Computed values

stishovite (silica) by MACE-MPA-0 (machine-learned potential) -> energy relative to the P43212 phase 205.8 meV/atom
ZrTiCr₂Fe₂ in Amm2, -1% (010) biaxial strain by PBE -> mean atomic volume 13.6 Å³/atom
PdCo in P-6m2 by PBE -> volumetric mass density 10.26 g cm⁻³, mean NN distance 2.636 Å, cell parameter a 2.696 Å, lattice constant c 4.254 Å, ⟨d⟩ from the Pd site to its 12 NNs 2.666 Å
V₂CSi in R3̄m, +1.5% (0001) biaxial strain by PBEsol (remark: doubtful: the average over energy may be far from the value at the Fermi level itself, and can even change the other way) -> density of states within about 0.2 eV of the Fermi energy 1.006 states/eV per atom
γ-TaNO, uniaxially strained by -1.5% along [010] by SevenNet-0 (machine-learned potential) -> mean atomic volume 13.7 Å³/atom; vs experiment: unstrained TaNO (C2/m): volume 13.51 Å³/atom (diffraction)
Ba₂Sn in Pnma by revPBE+D3(BJ) (remark: doubtful: it includes the strain energy of another functional's geometry) -> heat of formation -0.66 eV per atom
InAl2As2Sb in Imm2 by LDA -> theoretical Eg 0.30 eV
Y₃Al₂BN₆ in P3m1 by r2SCAN -> volumetric mass density 4.224 g cm⁻³, mean NN distance 1.917 Å, cell parameter a 3.404 Å, lattice constant c 16.28 Å, ⟨d⟩ from the Y site to its 4 NNs 2.189 Å
SnMgS₂ in P4mm, 3 GPa by PBE+D3(BJ) -> volumetric mass density 4.067 g cm⁻³, mean NN distance 2.526 Å, ⟨d⟩ from the S site to its 4 NNs 2.604 Å
Sr₂SnS₄ in Ama2, uniaxial strain ∥ [100]: +2%, transverse dimensions constant by HSE06@PBE -> theoretical minimum direct energy gap 3.511 eV
MgAg₂In in Fm3̄m, uniaxial strain ∥ [111]: -4.5%, transverse dimensions constant by LDA (remark: doubtful: the k-mesh, or the interpolation on it, may be too coarse) -> density of states within about 0.2 eV of the Fermi energy 0.212 states/eV per atom, mean carrier speed at the Fermi energy 13.59 10⁵ m/s
CaHfTa₂O₈ in P2, uniaxial strain ∥ [001]: -2.4%, transverse dimensions constant by optB88-vdW -> hole effective mass mh* harmonically averaged over directions 2.610 mₑ, energy relative to the unstrained structure 6.020 meV/atom, axial stress under uniaxial loading (tensile positive) -6.537 GPa
In6As5N in P31m by rSCAN (remark: doubtful: it includes the strain energy of another functional's geometry) -> heat of formation -0.28 eV per atom
ScTaMn₄ in P6̄m2 by PET-OMat-S (machine-learned potential) -> softest optical mode frequency at q = 0 (negative if unstable) 77.23 cm-1
tetragonal Mn2Sb in P4/nmm, -1.5% uniaxial strain along [001] by r2SCAN -> density of states within about 0.4 eV of the Fermi energy 0.597 states/eV per atom, maximum site-projected spin moment 3.797 μ_B; vs experiment: unstrained Mn2Sb (Cu2Sb type, P4/nmm): ordered moment 2.13 μB (for Mn, site M(I))
MgZn₂O₃ in P3m1 by rigid-ion Morse (force field) -> mean atomic volume 11.8 Å³/atom
SrAg₂ in Imma, (001) biaxial strain, ε∥ = +3%, ε⊥ = 0 by PBE -> density of states within about 0.2 eV of the Fermi energy 0.389 states/eV per atom, half-trace of the in-plane stress tensor (compression negative) 2.173 GPa
HfZrNbN3 in P3m1, +1.5% biaxial strain in the (0001) plane by optB88-vdW -> density of states within about 0.2 eV of the Fermi energy 0.366 states/eV per atom
SrTiB₄C₄ in P4/m, using the SrZrB₄C₄ cell parameters by PBEsol -> density of states within about 0.2 eV of the Fermi energy 0.145 states/eV per atom
ordered Ti₁.₅Zr₀.₅N in Amm2, 15 GPa by PBEsol -> mean atomic volume 12.2 Å³/atom
Ba2BiSbO6 in P4/mmm by PBEsol -> cell parameter a 4.298 Å, lattice constant c 8.564 Å, volumetric mass density 7.362 g cm⁻³, mean NN distance 2.282 Å, d_min(Bi–first shell) 2.149 Å, longest center-to-vertex distance in the Bi coordination polyhedron 2.272 Å
Ba₂HfTaO₆ in P4/mmm, uniaxially strained by -1.2% along [001] by PET-MAD-S 1.6 (machine-learned potential) -> mean atomic volume 14.0 Å³/atom
cubic strontium molybdate(IV) by PBE -> mean atomic volume 12.8 Å³/atom
scandium nitride in Fm3̄m, using the InN cell parameters by PBE -> GH 103.9 GPa, E_VRH 239.6 GPa, elastic constant C11 197.0 GPa, elastic constant C12 74.12 GPa, elastic constant C44 147.7 GPa